With r2SCAN+rVV10, we obtain for the (031) surface of CBTSe (BaCu$_{2}$SnSe$_{4}$) in Ama2, orthorhombic (remark: may be polar) a surface energy per unit area of 0.56 J m-2.
Calculations on Mn3Fe20B6 in Fm-3m with r2SCAN meta-GGA yield a magnetic moment of 1.48 μB per atom.
Calculations on ScPtGa in Pnma, orthorhombic with r2SCAN, intrinsic part, bands filled at 300 K yield a SHC for spin along the spin-current direction (r2SCAN) of 116 ħ/e S/cm and a spin Hall conductivity (r2SCAN) of 394 ħ/e S/cm.
With r2SCAN meta-GGA, we obtain for Y$_{2}$CTe in P6$_{3}$/mmc, hexagonal a Λ at κ$_{cum}$/κ$_{L}$ = 0.5 (r2SCAN phonon BTE, 300 K) of 16.3 nm and a four-phonon contribution to the total scattering rate of heat-carrying phonons at 300 K (BTE, r2SCAN) of 6.8 %.
Calculations on CdIn$_{2}$GeN$_{4}$ in Pmn2$_{1}$, orthorhombic with HSE06 hybrid DFT yield a calculated E$_{g}$^dir of 1.42 eV.
With r2SCANh, of the electrons alone, at long wavelengths, we obtain for scheelite-type barium tungstate a birefringence of 0.000 and a RI of 1.781. Experimentally, it has a refractive index of 1.84.
With Boltzmann equation in r2SCAN+rVV10, we obtain for Sb$_{8}$Te$_{9}$ in R$\bar{3}$m, rhombohedral a ⟨Γ/ω⟩ (phonon BTE, r2SCAN, 300 K) of 3.07 %.
With Boltzmann equation in r2SCAN+U, we obtain for KGdCuO3 in C2/m (remark: without scattering by spins) a lattice thermal conductivity anisotropy κ$_{max}$/κ$_{min}$ at 300 K (r2SCAN+U, BTE) of 4.00, a smallest principal value of the lattice thermal conductivity tensor at 300 K from the Boltzmann transport equation with r²SCAN+U of 2.08 W/m·K and an average κ$_{lat}$ (r2SCAN+U, 300 K) of 5.64 W/m·K.
With Boltzmann equation in r2SCAN, we obtain for chalcopyrite silver aluminum telluride a ratio of coherence conductivity κ$_{c}$ to total lattice thermal conductivity κ$_{L}$ at 300 K (BTE with the r2SCAN functional) of 5.00 %, a lattice thermal conductivity anisotropy ratio κ$_{max}$/κ$_{min}$ at 300 K (BTE, r2SCAN) of 1.05, a lattice thermal conductivity along the least conductive direction at 300 K (BTE, r2SCAN) of 1.59 W/m·K, an average frequency-normalised phonon broadening at 300 K at the r2SCAN level of 2.5 % and an isotropic average of the lattice thermal conductivity tensor at 300 K (Boltzmann transport, r2SCAN meta-GGA) of 1.64 W/m·K.
With HSE06 hybrid DFT, we obtain for HgCd4Te5 in R3m a calculated electronic band gap of 0.97 eV. When HgCd4Te5 (alloy, F-43m) is measured, the band gap is 1.05 eV (300 K, optical transmission).
Calculations on Y$_{3}$Zr$_{2}$Sb$_{3}$ in P6$_{3}$/mcm, hexagonal with r2SCAN+rVV10 yield a shear modulus of 53 GPa and an elastic modulus of 132 GPa.
With rev-vdW-DF2, we obtain for InAsSe in Pnma, orthorhombic a mass density of 5.52 g/cm3 and a decomposition energy (negative if stable) of 35 meV per atom.
With r2SCAN meta-GGA, we obtain for Ti$_{3}$SnO$_{8}$ (010) in Cmmm, orthorhombic a surface energy per unit area of 0.72 J m-2.
Calculations on Y$_{3}$IrO$_{6}$ in R$\bar{3}$, rhombohedral with r2SCAN meta-GGA yield a ΔH$_{f}$ of -3.05 eV atom⁻¹.
With Boltzmann equation in r2SCAN, with Ba's mass set to 40.1, we obtain for Ba$_{6}$ZrS$_{8}$ in Fm$\bar{3}$m, cubic (temperature: 300, mass of: Ba, mass: 40.1) a wave-like tunneling fraction of the lattice thermal conductivity at 300 K from the Boltzmann transport equation in r2SCAN with the mass of one element altered of 10.00 %, a four-phonon contribution to the total scattering rate of heat-carrying phonons at 300 K with one element's mass modified (BTE, r2SCAN) of 8.0 %, a phonon mean free path at 50% cumulative lattice thermal conductivity at 300 K (BTE, r2SCAN, one element's mass changed) of 24.4 nm, a κ$_{ph}$,a (300 K, r2SCAN BTE, modified mass for one atomic species) of 3.47 W/m·K, a κ$_{l}$,b (300 K, BTE, r2SCAN, mass substitution on one element) of 3.47 W/m·K and a lattice thermal conductivity along the c axis at 300 K (BTE, r2SCAN, one element's mass modified) of 3.47 W/m·K.
With HSE06 hybrid DFT, we obtain for gallium phosphide (GaP) a calculated E$_{g}$^dir of 2.87 eV and a calculated band gap including spin-orbit coupling of 2.22 eV. In experiments on it, the smallest direct gap is 2.78 eV (E0 end point of the alloy series) and the band gap is 2.3 eV (zincblende, 300 K).